Calculated properties

AlGaSb2O8 [P2], -0.5% biaxial strain in the (001) plane; DFT-PBEsol; calculated smallest direct gap: 1.844 eV
Ca$_3$LuRh$_6$Y$_2$ [Cmmm]; WC (remark: doubtful: it includes the strain energy of another functional's geometry); energy of mixing from CaYRh2 and CaLuRh2 in the P4/mmm structure: 1.195 meV/atom
Y3CuAl3Sn2 [P-62m]; MS-B86bl; energy of formation: -0.6 eV per atom
Bi$_2$InP$_2$Tl$_3$ [C2]; PET-OMAD-S (machine-learned potential); volume: 32 Å³ per atom
ZnCN2 [I-42d]; DFT-r2SCAN; volume: 13 Å³ per atom [measured: volume = 13.16 Å³/atom (293 K, diffraction)]
NTi [P$\bar{6}$2m]; HISS (remark: without LO-TO splitting); top optical phonon: 792 cm⁻¹
CsLuO$_2$ [P6$_3$/mmc]; r²SCAN+D3(BJ)-ATM; static permittivity: 16
Y4AsBiSb2 [Cmmm]; DFT-r2SCAN; density: 6.332 g/cm³; mean distance to the nearest neighbour: 3.025 Å; lattice constant a: 8.709 Å; lattice constant b: 12.28 Å; lattice constant c: 4.329 Å; mean distance from Sb to its 6 nearest neighbours: 3.072 Å
Ag$_2$MgSn [P4/mmm]; DFT-r2SCAN; elastic constant C33: 105.5 GPa; elastic constant C44: 22.00 GPa; Poisson's ratio (Hill average): 0.357; longitudinal speed of sound in a polycrystal: 3.755 km/s; transverse speed of sound in a polycrystal: 1.770 km/s; elastic Debye temperature: 220.9 K
CGe$_3$Si$_6$Sn$_2$ [C2], (001)-plane biaxial strain: -0.8%; SevenNet-0 (machine-learned potential); volume: 21 Å³ per atom
CaCoGeSi$_2$ [I4mm]; DFT-r2SCAN; density of states within about 0.2 eV of the Fermi level: 0.347 states/eV per atom
In$_2$MgO$_6$Si [R$\bar{3}$]; MGGAC; hole mass (harmonic mean over directions): 1.994 m_e
GeNi [P4/nmm], (110)-plane biaxial strain: -3%; DFT-PBEsol; density of states within about 0.2 eV of the Fermi level: 0.329 states/eV per atom; mean Fermi velocity: 5.661 10⁵ m/s; energy relative to the unstrained cell: 30.30 meV/atom; mean in-plane stress, positive in tension: -13.45 GPa
IrTa [Pnma]; PET-OMat-S (machine-learned potential); lowest optical phonon at the zone centre (negative if imaginary): 86.16 cm⁻¹
α-O$_3$SiSr, (001)-plane biaxial strain: +3.6%; DFT (LDA); calculated smallest direct gap: 4.437 eV
ThSi2-type Si$_2$Y; DFT-HSE06; lowest optical phonon at the zone centre (negative if imaginary): 106.8 cm⁻¹